DFT results

GW (G₀W₀@PBE) run on ScN (space group P63/mmc), +1.5% biaxial strain in the (0001) plane finished: calculated bandgap = 1.60 eV [observed: unstrained ScN (Fm-3m): band gap = 0.9 eV]
PBEsol run on Cr3B4 (space group Immm) finished: calculated bandgap = 0.00 eV [observed: band gap = 0 eV (metallic, no gap)]
PBE0 run on zincblende CuBr finished: calculated bandgap = 2.89 eV [observed: band gap = 3.0 eV]
PBE0 run on SnS (space group Pnma) finished: calculated bandgap = 1.74 eV [observed: band gap = 1.1 eV (orthorhombic, approximate)]
mBJ run on GaSc5AlN7 (space group Cm) finished: calculated bandgap = 1.40 eV
PBEsol run on CrNbSi (space group P-62m), +1.6% uniaxial strain along [11-20], other dimensions held finished: calculated bandgap = 0.00 eV
PBEsol run on SbGaNAs (space group R3m) finished: calculated bandgap = 0.00 eV
HSE06 run on ZrSSe (space group P3m1) finished: calculated bandgap = 1.11 eV [observed: ZrSSe (P-3m1): band gap = 1.46 eV (single crystal, n-type, approximate)]
rSCAN run on Pb2Ge2Se2TeS (space group P4/mmm) finished: calculated bandgap = 0.00 eV
RPBE run on AuNiBi2 (space group P-3m1), on the lattice of PdNiBi2 finished: calculated bandgap = 0.00 eV
WC run on FeAs2 (space group Pnnm) finished: calculated bandgap = 0.23 eV [observed: band gap = 0.2 eV (marcasite/loellingite type, 300 to 550 K, thermal gap, from slope Eg/2kT, resistivity vs temperature)]
PBE0@PBE run on CdSn3O4 (space group Cm) finished: calculated bandgap = 2.20 eV
LDA+U run on scacchite (MnCl2) (space group R-3m) (remark: not the ground state) finished: calculated bandgap = 3.19 eV
GW (G₀W₀@PBE) run on SnCdS2 (space group R3m) finished: calculated bandgap = 1.15 eV
r2SCANh run on ScBN2 (space group P3m1) finished: calculated bandgap = 3.13 eV
r²SCAN run on ZnCd4Mg2S7 (space group R-3m), +2% biaxial strain in the (0001) plane finished: calculated bandgap = 0.94 eV
PBE0@PBE run on MoS2, sheet finished: calculated bandgap = 2.99 eV
PBE run on TiGeO4 (space group Pmn21), on the lattice of SnGeO4 finished: calculated bandgap = 1.40 eV
PBEsol run on beta-MnO2, +1.5% uniaxial strain along [110] finished: calculated bandgap = 0.00 eV [observed: unstrained MnO2 (P42/mnm): band gap = 0.26 eV (powder)]
LDA run on GaN (space group P-6m2) finished: calculated bandgap = 1.27 eV [observed: GaN (phase not stated): band gap = 3.4 eV (direct, approximate)]
GW (G₀W₀@PBE) run on CdI2-type MgI2 (space group P-3m1) finished: calculated bandgap = 5.20 eV
HSE06@PBE run on rhombohedral Bi2Se3 finished: calculated bandgap = 0.52 eV [observed: band gap = 0.28 eV (tetradymite type)]
optB88-vdW run on cubic TiSrO3 finished: calculated bandgap = 1.87 eV [observed: band gap = 3.3 eV (perovskite)]
GW (G₀W₀@LDA) run on CdCl2 (space group P-4m2) finished: calculated bandgap = 5.18 eV [observed: CdCl2 (phase not stated): band gap = 6.7 eV (35 K, approximate, onset of interband transition above exciton peak, reflectance)]
HSEsol run on Li6S2HBr (space group C2) finished: calculated bandgap = 4.09 eV
HSE06@PBE run on ZnNaHF2 (space group Pmmm) finished: calculated bandgap = 4.53 eV
MS2 run on Ir4ScSr (space group F-43m), +4.5% biaxial strain in the (001) plane finished: calculated bandgap = 0.00 eV
PBE0@PBE run on Ge3N4 (space group I-43d), at 6 GPa finished: calculated bandgap = 4.44 eV
r2SCAN+rVV10 run on Lu2Pd2Pb (space group P4/mbm) finished: calculated bandgap = 0.00 eV
HSE06 run on TiHf2O6 (space group C222) finished: calculated bandgap = 6.04 eV
LDA run on In2B4N3P3 (space group Amm2), at 2 GPa finished: calculated bandgap = 0.25 eV
vdW-DF-C09 run on GaBNSb (space group Pmm2), on the lattice of AlBNSb finished: calculated bandgap = 0.00 eV